Calculated properties

| Compound | Space group | System | Method | Remark | Result | lab value |
|---|---|---|---|---|---|---|
| rhombohedral Si4CGe3 | R3m | point defect Co_{Si} (next to 1 C), 1/16 substitution | AM05 | doubtful: it includes the strain energy of another functional's geometry | substitution energy 1.05 eV | - |
| hexagonal palladium(II) selenide | P63/mmc | (10-10)-oriented surface, 9.9 Å slab | PW91 | - | density of states within about 0.2 eV of the Fermi level 0.539 states/eV per atom | - |
| tetragonal Ta2Ga3 | P4/m | (100)-oriented surface, 9.5 Å slab | PBEsol | - | density of states within about 0.2 eV of the Fermi level 0.475 states/eV per atom | - |
| NaCu4SO3 | P3m1 | - | SCAN | doubtful: it includes the strain energy of another functional's geometry | energy of mixing from NaCu4S4 and NaCu4O4 in the P-3m1 structure 62.23 meV/atom | - |
| rhombohedral ordered Sn0.25Si0.25Ge0.5 | R3m | (11-20)-oriented surface, hydrogen-terminated film, 4.2 Å thick | PBE | - | surface energy relative to the bulk and H2 molecules 0.251 J/m² | - |
| orthorhombic TiNbO4 | Pnc2 | (010)-oriented surface, 4.7 Å slab | PBEsol | - | density of states within about 0.2 eV of the Fermi level 0.561 states/eV per atom; largest spin moment on one atom 0.001 μB | - |
| YCuCoP2 | I-4m2 | (100) surface, 7.7 Å film | LDA | - | work function 4.16 eV | - |
| monoclinic ordered In0.5Ga0.5As | C2 | (100)-oriented surface, 21.1 Å slab | PBEsol | - | computed smallest direct gap 0.417 eV | In0.5Ga0.5As (alloy, F-43m): band gap 0.72 eV (polycrystal, 300 K, direct, n = 5e16 to 2.5e18 cm-3, photoconductivity) |
| monoclinic ordered TiSi0.875Ge0.125 | P2/m | point defect Al_{Si} (site 5 of 5), 1/14 substitution | r2SCAN+D3(BJ) | - | density of states within about 0.4 eV of the Fermi level 0.533 states/eV per atom | - |
| hcp Ag | P63/mmc | (0001) surface, 7.1 Å film | PET-OMAD-S (machine-learned potential) | - | surface energy 0.98 J/m² | Ag (Fm-3m): mean surface energy 1.13 J/m² |
| β-silver iodide | P63mc | - | GFN1-xTB (tight binding) | - | computed widest gap near the Fermi level 2.673 eV; computed gap between filled and empty levels 2.673 eV | band gap 2.8 eV |
| rhombohedral BiAs3Al4O12 | R3m | - | PBE | - | mean electron effective mass 0.62 electron masses | - |
| rhombohedral GaSbTe3 | R3m | ultrathin sheet, 1 monolayer | LDA | - | formation energy -0.09 eV per atom | - |
| TiF2Br2 | Cmmm | - | PBE+D3(BJ) | - | volume 24.6 Å³ per atom | - |
| ZrTiN2 | R-3m | (10-10) surface, 4.5 Å film | PBEsol | - | density of states within about 0.2 eV of the Fermi level 0.496 states/eV per atom | - |
| monoclinic aluminum chloride | C2/m | ultrathin sheet, 4L | r2SCAN+D3(BJ) | - | hole mass (harmonic mean over directions) 1.821 m_e | - |